First-principles data

formula; symmetry; case; theory; remark; result; measured
4H-SnS2; -; -1.6% biaxial strain parallel to (0001); PBE+D3(BJ); without LO-TO splitting; highest optical phonon frequency at Γ 362 cm-1; unstrained SnS2 (P-3m1): highest zone-centre phonon 339 cm⁻¹ (single crystal, room-temperature far-infrared reflectivity)
CdHg2Te3; P3m1; keeping the Hg2ZnTe3 lattice; MACE-MPA-0 (machine-learned potential); -; "shear modulus (VRH average) 11.84 GPa; isotropic Young's modulus in the Voigt–Reuss–Hill (VRH) scheme 32.78 GPa; elastic stiffness coefficient c11 68.61 GPa; elastic stiffness coefficient c12 39.32 GPa; elastic stiffness coefficient c13 34.22 GPa; elastic stiffness coefficient c33 72.17 GPa"; -
CdCaF4; Cmmm; -; PBE; doubtful; hole effective mass mh* harmonically averaged over directions 2.416 mₑ; -
HfGeSi; Fdd2; -; AM05; -; density of states N(E) averaged over approximately EF ± 0.2 eV 0.305 states/eV per atom; -